## ZrCuGeAs (space group P4/nmm), Si_Ge defect, 12.5% Si
PBEsol results
D(E) averaged from about 0.4 eV below to about 0.4 eV above EF: 0.183 states/eV per atom

## Pd2O3 (space group Cmmm), V_Pd^0 defect (site 2 of 3), 30-atom cell
optB88-vdW results
D(E) averaged from about 0.4 eV below to about 0.4 eV above EF: 0.481 states/eV per atom

## HfCoAl (space group P31m), neutral Hf-on-Co antisite (9-fold site), 27-atom cell
vdW-DF-cx results
D(E) averaged from about 0.4 eV below to about 0.4 eV above EF: 0.654 states/eV per atom

## YVO3 (space group Pnma)
PBEsol results
D(E) averaged from about 0.4 eV below to about 0.4 eV above EF: 0.476 states/eV per atom
spin polarization near the Fermi level: 97.12 %
largest local magnetic moment (spin contribution): 1.424 μ_B
experimental value: ordered moment = 1.72 μB (for V, at 10 K, by neutron diffraction, on a single crystal)

## Ti6TaAlC4 (space group P-6m2), V_Ti^0 defect (site 3 of 3), 48-atom cell
r2SCAN results
D(E) averaged from about 0.4 eV below to about 0.4 eV above EF: 0.466 states/eV per atom

## Si4CGe3 (space group P-4m2)
GFN1-xTB (tight binding) results
D(E) averaged from about 0.4 eV below to about 0.4 eV above EF: 0.078 states/eV per atom

## Mg2RuCoSb2 (space group C2/c)
r²SCAN+rVV10 results
D(E) averaged from about 0.4 eV below to about 0.4 eV above EF: 0.499 states/eV per atom
spin polarization near the Fermi level: 2.59 %
largest local magnetic moment (spin contribution): 0.917 μ_B

## Cu2VS4, Cl_S defect in a sheet, 1 in 16
HSE06 results
D(E) averaged from about 0.4 eV below to about 0.4 eV above EF: 0.216 states/eV per atom
spin polarization near the Fermi level: -70.09 %
net magnetic moment of the simulation cell (spin only): 3 μ_B
largest local magnetic moment (spin contribution): 0.251 μ_B

## In7As3Sb4 (space group C2/m), Hg_In defect (next to 1 As and 5 Sb), 1 in 21
HSE06 results
D(E) averaged from about 0.4 eV below to about 0.4 eV above EF: 0.414 states/eV per atom

## CaScGa (space group P4/nmm), N_i^0 defect, 24-atom cell
r2SCAN results
D(E) averaged from about 0.4 eV below to about 0.4 eV above EF: 0.635 states/eV per atom

## Sc6O5 (space group C2/m), F_O defect (site 3 of 3), 1 in 15
BLYP results
D(E) averaged from about 0.4 eV below to about 0.4 eV above EF: 0.502 states/eV per atom

## YCuAl (space group P-62m)
optB88-vdW results
D(E) averaged from about 0.4 eV below to about 0.4 eV above EF: 0.549 states/eV per atom

## AlB2-type YB2, Ag_Y defect, 1 in 8
rMS-RPBEl results
D(E) averaged from about 0.4 eV below to about 0.4 eV above EF: 0.263 states/eV per atom

## MgPt5Ag2 (space group C2/m), B_i^0 defect, 32-atom cell
BLYP results
D(E) averaged from about 0.4 eV below to about 0.4 eV above EF: 0.615 states/eV per atom

## SrMg4AgZn2 (space group R-3m), Cd_Ag defect, 25% Cd
PBEsol results
D(E) averaged from about 0.4 eV below to about 0.4 eV above EF: 0.425 states/eV per atom

## Ba2Au5SbAs2 (space group P-4m2)
HSE06 results
remark: doubtful
D(E) averaged from about 0.4 eV below to about 0.4 eV above EF: 0.278 states/eV per atom

## L12 VPd3, Y_Pd defect, 1 in 24
LDA results
D(E) averaged from about 0.4 eV below to about 0.4 eV above EF: 1.100 states/eV per atom
spin polarization near the Fermi level: 68.17 %
largest local magnetic moment (spin contribution): 1.481 μ_B

## Y3Pd3Ag2 (space group P63/mcm), V_Ag^0 defect, 32-atom cell
r2SCAN results
D(E) averaged from about 0.4 eV below to about 0.4 eV above EF: 0.557 states/eV per atom

## V5InC2 (space group Immm)
vdW-DF2 results
D(E) averaged from about 0.4 eV below to about 0.4 eV above EF: 0.745 states/eV per atom

## WRh2Co (space group Amm2), Cu_Co defect, 1 in 8
GAM results
D(E) averaged from about 0.4 eV below to about 0.4 eV above EF: 0.689 states/eV per atom
spin polarization near the Fermi level: -15.34 %
net magnetic moment of the simulation cell (spin only): 6.057 μ_B
largest local magnetic moment (spin contribution): 1.180 μ_B

## Ti3MoC4 (space group R-3m), neutral Mo vacancy, 32-atom cell
PBEsol results
D(E) averaged from about 0.4 eV below to about 0.4 eV above EF: 0.278 states/eV per atom

## TaWCr2 (space group P4/mmm), Hf_Ta defect, 25% Hf
MS-PBEl results
D(E) averaged from about 0.4 eV below to about 0.4 eV above EF: 0.741 states/eV per atom

## Si4C (space group C2/m), V_Si^0 defect (site 2 of 4), 30-atom cell
SCAN+rVV10 results
D(E) averaged from about 0.4 eV below to about 0.4 eV above EF: 0.249 states/eV per atom

## NiGeP3 (space group Cc)
r²SCAN+rVV10 results
D(E) averaged from about 0.4 eV below to about 0.4 eV above EF: 0.296 states/eV per atom

## TiNb3C2N2 (space group I4/mmm), Sb_Nb defect (next to 2 C and 4 N), 1 in 12
r2SCAN results
D(E) averaged from about 0.4 eV below to about 0.4 eV above EF: 0.375 states/eV per atom

## CaPd4Ga6 (space group P-6m2), Al_Ga defect (11-fold site), 16.7% Al
LDA results
D(E) averaged from about 0.4 eV below to about 0.4 eV above EF: 0.347 states/eV per atom

## Sc12GaAl3 (space group P4/mmm), V_Sc^0 defect (site 5 of 5), 32-atom cell
LDA results
D(E) averaged from about 0.4 eV below to about 0.4 eV above EF: 1.300 states/eV per atom

## Ru5Ir2Ni3 (space group P3m1)
PBEsol results
D(E) averaged from about 0.4 eV below to about 0.4 eV above EF: 1.157 states/eV per atom
spin polarization near the Fermi level: -17.93 %
largest local magnetic moment (spin contribution): 0.600 μ_B

## V5P3 (space group P63/mcm)
LDA results
D(E) averaged from about 0.4 eV below to about 0.4 eV above EF: 0.915 states/eV per atom

## Cu2MnGaSe4 (space group I-42m), Zn substituting for Ga, 1 in 4
PBEsol results
D(E) averaged from about 0.4 eV below to about 0.4 eV above EF: 0.365 states/eV per atom
spin polarization near the Fermi level: 67.99 %
net magnetic moment of the simulation cell (spin only): 15 μ_B
largest local magnetic moment (spin contribution): 3.792 μ_B

## Sr2PtPd3 (space group R-3m), V_Pd^0 defect, 24-atom cell
r2SCAN results
D(E) averaged from about 0.4 eV below to about 0.4 eV above EF: 0.397 states/eV per atom

## Zr3Ni4Si2 (space group P31m), neutral Ni vacancy (12-fold site), 27-atom cell
HSE12s+SOC results
D(E) averaged from about 0.4 eV below to about 0.4 eV above EF: 0.558 states/eV per atom